Task: estimate the r2SCAN result for Mn2IrRu2PtAl2 (space group P-4m2).
Answer: density of states within about 0.2 eV of the Fermi energy 0.618 states/eV per atom, electron spin polarization in an energy window around EF 86.63 %, arithmetic mean of the Voigt and Reuss shear moduli 118.3 GPa, VRH Young's modulus 300.4 GPa, elastic stiffness constant C11 395.8 GPa and elastic stiffness constant C12 96.74 GPa

Q: What does SevenNet-0 (machine-learned potential) give for BaHITe (space group P6_3mc) (remark: without LO-TO splitting)?
A: The maximum zone-center phonon frequency (no LO-TO splitting) is 2130 cm⁻¹.

Q: What does r2SCAN give for F5OV2 (space group C2) ((001)-plane biaxial strain: -3.6%)?
A: The longest center-to-vertex distance in the F coordination polyhedron is 1.963 Å and the (001) out-of-plane strain is 1.858 %.

Q: What does r2SCAN give for Cu12NbTi2 (space group I4/m) (external pressure of 15 GPa)?
A: The volume change is -7.387 %.

As measured, Fe3Pt (Pm-3m) has an ordered moment of 2.7 μB (for Fe).
Q: What does LDA give for L12 Fe3Pt?
A: The density of states within about 0.2 eV of the Fermi energy is 1.360 states/eV per atom, the mean Fermi velocity ⟨vF⟩ is 2.718 10⁵ m/s, the electron spin polarization in an energy window around EF is -20.56 % and the largest on-site spin moment is 2.464 μB.

Q: What does PBEsol give for AgCaPdSn2 (space group F222) (ordered, space group I-4m2)?
A: The theoretical Eg is 0.00 eV.

Task: estimate the PBEsol result for Ta5Nb3 (space group P4/mmm).
Answer: density of states within about 0.2 eV of the Fermi energy 1.439 states/eV per atom

Task: estimate the HSE06 result for GeO3Si (space group P2/c).
Answer: theoretical Eg 4.50 eV

Task: estimate the PET-MAD-S 1.6 (machine-learned potential) result for MgLi2SiTe4 (space group I-42m).
Answer: lowest Γ-point phonon frequency excluding acoustic modes (imaginary reported as negative) 53.77 cm⁻¹

Q: What does HSE06 give for GaHgSe2 (space group I4/mcm) (external pressure of 8 GPa)?
A: The theoretical Eg is 0.00 eV.

Task: estimate the PET-MAD-S 1.6 (machine-learned potential) result for Cd4Po2SSe (space group Fmm2).
Answer: mean atomic volume 32.2 Å^3/atom

Q: What does TPSS give for Ga3SnSr2Zn4 (space group P-4m2) (remark: doubtful: it includes the strain energy of another functional's geometry)?
A: The heat of formation is -0.35 eV per atom.

Task: estimate the r²SCAN+D3(BJ) result for NbS4Ta (space group P-3m1) ((0001)-plane biaxial strain: +2%).
Answer: mean atomic volume 19.9 Å^3/atom

Q: What does vdW-DF-cx give for NiSn2U2Zn (space group P-6m2) ((0001)-plane biaxial strain: +3%)?
A: The net magnetic moment μ is 0.87 μB/atom.

Task: estimate the HSE06 result for CoNb7 (space group Im-3m).
Answer: heat of formation -0.02 eV per atom

Task: estimate the r2SCAN result for V5Cu (space group P4/mmm).
Answer: crystallographic density Dx 6.763 g/cc, mean nearest-neighbor separation 2.548 Å, a-axis lattice constant 3.004 Å, unit-cell edge length c 8.657 Å and mean distance between the vanadium site and the 14 closest atoms 2.737 Å